AuBi4PdSn4 in C2, #5 (1 + 1 superlattice) was studied in PW91, where its N(E) within ~0.4 eV of EF equals 0.484 states/eV per atom.
Within PBE, AlGaN2 in Pmn2_1, #31 (2 + 2 superlattice) is found to have a mean interatomic distance between gallium and its 4 nearest neighbouring atoms of 1.968 angstrom.
Within MACE-MPA-0 (machine-learned potential), C4HfNb2Ta in P-6m2, #187 (2 + 2 superlattice) is found to have an E_form of -0.50 eV per atom.
O3SrTi in P4mm, #99 was studied in GW (G0W0@PBE), where its theoretical energy band gap equals 3.37 eV. As measured, O3SrTi (Pm-3m) has a band gap of 3.26 eV (an indirect gap, at a low temperature, by optical absorption, on a single crystal).
Al2GaInP4 in P-4m2, #115 (1 + 1 superlattice) was studied in r2SCAN (remark: doubtful), where its electron effective mass equals 0.32 mₑ.
Within SevenNet-0 (machine-learned potential), Al2In2NPSb2 in P3m1, #156 (1 + 1 superlattice) is found to have a bulk modulus K of 51 GPa.
Within HSE06, a two-dimensional structure of SbScTe3 (two layers, parallel, Te over Sb) (remark: doubtful: the step to a band edge, which was taken from another method's bands, may not hold here) is found to have a theoretical energy band gap of 0.32 eV.
Within PBE, NiPtSi2 in Pmn2_1, #31 is found to have an a-axis lattice constant of 3.505 angstrom, a b-axis length of 5.410 angstrom, a lattice parameter c of 5.857 angstrom, a mass per unit volume of 9.268 g/cc, a mean NN distance of 2.367 angstrom and a mean interatomic distance between platinum and its 10 nearest neighbouring atoms of 2.608 angstrom.
Within PBEsol, AgCoCuNiSn4 in P2/m, #10 (1 + 1 superlattice) is found to have a mass per unit volume of 8.664 g/cc, a mean NN distance of 2.557 angstrom, an a-axis lattice constant of 5.163 angstrom, a b-axis length of 4.035 angstrom, a lattice parameter c of 7.028 angstrom and an interaxial angle β in the conventional cell of 90.31 degrees.
Within HSE06, antifluorite Na2O is found to have a theoretical energy band gap of 3.35 eV.
A two-dimensional structure of SSeTi (two layers, parallel, S over Ti) was studied in LDA (remark: doubtful), where its vacuum work function equals 5.70 eV.
Within r2SCAN, CsSe3Ta in P6_3mc, #186 is found to have an E_form of -1.18 eV per atom.
Within r2SCAN, Au3CuSn4 in P2/m, #10 is found to have an a-axis lattice constant of 5.456 angstrom, a b-axis length of 4.323 angstrom, a lattice parameter c of 7.440 angstrom, a mass per unit volume of 10.69 g/cc, a mean NN distance of 2.743 angstrom and an interaxial angle β in the conventional cell of 90.35 degrees.
AsNb2P in Imm2, #44 was studied in rSCAN, where its N(E) within ~0.4 eV of EF equals 0.257 states/eV per atom.
CdI6Rb2Sn in P4/m, #83 was studied in PET-OMat-S (machine-learned potential), where its cell volume per atom equals 44.7 Å³ per atom.
ZrTiCl2F2 in P-6m2 (1 + 1 superlattice) was studied in SCAN, where its N(E) within ~0.4 eV of EF equals 0.530 states/eV per atom, its spin polarization P close to the Fermi level equals 50.15 % and its largest local magnetic moment (spin contribution) equals 1.617 μ_B.
CuKMnS2 in I-4m2, #119 was studied in PBEsol, where its E_form equals -0.70 eV per atom.
Sc2In2AlGaN6 in Pmm2 (1 + 1 superlattice) was studied in WC, where its electron effective mass equals 0.17 mₑ.
Within r2SCAN, AlCCrNb in P6_3mc, #186 is found to have a N(E) within ~0.4 eV of EF of 0.519 states/eV per atom.
Within PBEsol, CN2Nb4 in I-4m2, #119 is found to have a cell volume per atom of 11.9 Å³ per atom.
Within LDA, a two-dimensional structure of Bi2GeSeTe3 (two layers, turned 180°, Se over Bi) (remark: doubtful) is found to have a vacuum work function of 4.40 eV.
SSe2TeZn4 in P3m1, #156 (2 + 2 superlattice) was studied in PBE+D3, where its electron effective mass equals 0.11 mₑ.
Within PBE+D3(BJ), MoS4Ta in P-6m2, #187 is found to have a cell volume per atom of 18.0 Å³ per atom.
Within PET-OMat-S (machine-learned potential), CdHfZn in Pma2, #28 (2 + 2 superlattice) is found to have a bulk modulus K of 99 GPa.